First-principles data

B2 P1 Sb1 in R3m, rhombohedral, +3% (0001) biaxial strain / GGA-PBEsol / polycrystalline transverse sound velocity: 4.612 km/s / Debye temperature from elastic constants: 605.4 K
C3 Ti2 V1 in I4/mmm, tetragonal / LDA / lowest zone-centre optic mode frequency (negative when imaginary): 264.9 cm^-1
Mg2 N1 Ni3 in R-3m, rhombohedral / GGA-PBEsol / elastic constant C33: 241.1 GPa / elastic constant C44: 38.21 GPa / polarization-averaged intraband plasma energy: 4.197 eV / Drude plasma frequency for light polarized in the basal plane: 3.522 eV / Drude plasma frequency for light polarized along c: 5.294 eV / directionally averaged resistivity–mean free path product: 12.43 10⁻¹⁶ Ω m²
NaCl-type HfC / r²SCAN / density of states N(E) averaged over approximately E_F ± 0.4 eV: 0.120 states/eV per atom
Ge4 Sr1 in I4/mmm, tetragonal / r²SCAN / cell volume per atom: 22.6 A^3/atom
zinc-blende ZnSe in F-43m, cubic, ε = -2.4% along [001], all other strain components zero / HSE / calculated band gap: 2.57 eV [experimental value: unstrained ZnSe (zincblende, F-43m): band gap 2.82 eV (0 K)]
PtCu in Pmmn / r²SCAN / density of states N(E) averaged over approximately E_F ± 0.2 eV: 0.756 states/eV per atom / average band velocity magnitude at E_F: 3.904 10⁵ m/s / polarization-averaged intraband plasma energy: 5.657 eV / directionally averaged resistivity–mean free path product: 8.282 10⁻¹⁶ Ω m²
cubic SrCl2, -1% (110) biaxial strain / PET-MAD-S 1.6 (machine-learned potential) / cell volume per atom: 28.2 A^3/atom [experimental value: unstrained SrCl2 (Fm-3m): volume 28.23 Å³/atom (diffraction)]
Pb in Fm-3m / GGA-PBEsol / cell volume per atom: 30.1 A^3/atom [experimental value: volume 30.32 Å³/atom (diffraction)]
CsCl-type YCu / GGA-PBEsol / unit-cell edge length a: 3.424 Å / mass per unit volume: 6.304 g/cm³ / mean distance to the closest neighbouring atom: 2.966 Å / avg. distance from Y to its 8 NNs: 2.966 Å [experimental value: a = 3.476 Å (CsCl type, 298 K)]
N3 Na1 in R-3m, rhombohedral, R3m before relaxation / r²SCAN (remark: doubtful) / ΔH_f: -0.18 eV atom⁻¹ [experimental value: formation enthalpy 21.71 kJ/mol (298 K)]
zinc-blende CdTe in F-43m / SCAN / cell volume per atom: 34.5 A^3/atom [experimental value: volume 34.01 Å³/atom (diffraction)]
B2 ZrRu in Pm-3m, cubic, +3% (001) biaxial strain / GGA-PBEsol / phonon-limited in-plane resistivity ρ_ab at 300 K: 8.557 micro-ohm cm / phonon contribution to the c-axis resistivity at 300 K: 7.813 micro-ohm cm / electron-phonon coupling constant λ: 0.202 / 300 K electron mean free path: 26.41 nm
cubic BAs in F-43m, cubic, (001) biaxial strain, ε_∥ = +3%, ε_⊥ = 0 / HSE / calculated E_g (direct): 3.778 eV [experimental value: unstrained BAs (zinc blende, F-43m): smallest direct gap 4.12 eV (300 K, spectroscopic ellipsometry)]
F2 Ti1 in Fm-3m, cubic / GGA-PBE / net magnetization: 0.67 μB per atom
O8 Sn3 W1 in Immm, orthorhombic / GGA-PBE / density of states N(E) averaged over approximately E_F ± 0.4 eV: 0.221 states/eV per atom
cristobalite-type BAsO4 / GGA-PBE / calculated E_g (direct): 4.764 eV
Cu3Au-type LiAu3 / PET-OMAD-S (machine-learned potential) / Voigt–Reuss–Hill shear modulus: 41.65 GPa / Hill-averaged Young's modulus: 112.0 GPa / elastic constant C11: 161.9 GPa / elastic constant C12: 98.65 GPa / elastic constant C44: 50.07 GPa / Poisson's ratio (Voigt–Reuss–Hill average): 0.344
Cu1 P1 Sr1 in P63/mmc, hexagonal / GGA-PBEsol / mass per unit volume: 5.003 g/cm³ / mean distance to the closest neighbouring atom: 2.618 Å / unit-cell edge length a: 4.067 Å / cell parameter along the c axis: 8.442 Å / mean bond length between the Cu site and its 3 nearest neighbours: 2.348 Å [experimental value: a = 4.146, c = 8.376 Å (X-ray diffraction)]
rock-salt SrS in Fm-3m, -1.2% uniaxial strain along [111] / r²SCAN / conduction-band effective mass: 0.41 m0
Al2 Cu1 Ru3 in P-3m1, trigonal / optB88-vdW / cell volume per atom: 13.6 A^3/atom
hexagonal ReB2 in P63/mmc / GGA-PBE / density of states N(E) averaged over approximately E_F ± 0.2 eV: 0.218 states/eV per atom
C54 TiSi2 in Fddd, +0.75% uniaxial strain along [010] / LDA / density of states N(E) averaged over approximately E_F ± 0.2 eV: 0.354 states/eV per atom / energy difference ΔE with respect to the unstrained lattice: 0.734 meV/atom / uniaxial normal stress (compression negative): 2.387 GPa
SrMgGe in P-6m2 / GGA-PBE / density of states N(E) averaged over approximately E_F ± 0.2 eV: 0.486 states/eV per atom / average band velocity magnitude at E_F: 2.852 10⁵ m/s